Computed values

[DFT (PBEsol)] gamma-Mg2GeO4, +2% biaxial strain in the (110) plane: volume = 10.4 Å³ per atom [measured: unstrained Mg2GeO4 (Fd-3m): volume 10.01 Å³/atom (diffraction)]
[DFT (PBEsol)] B1 ZrN: density = 7.399 g/cm³, mean distance to the nearest neighbour = 2.277 Å, lattice constant a = 4.554 Å, shortest distance from Zr to another atom = 2.277 Å [measured: density 7.3 g/cm³ (B1, X-ray), a = 4.62 Å (NaCl type (B1))]
[SevenNet-0 (machine-learned potential)] MnZn4S5 [P6_3mc]: energy of formation = -0.76 eV per atom
[PET-OMat-S (machine-learned potential)] Sn5Ge3Si2 [Cm]: energy of formation = 0.08 eV per atom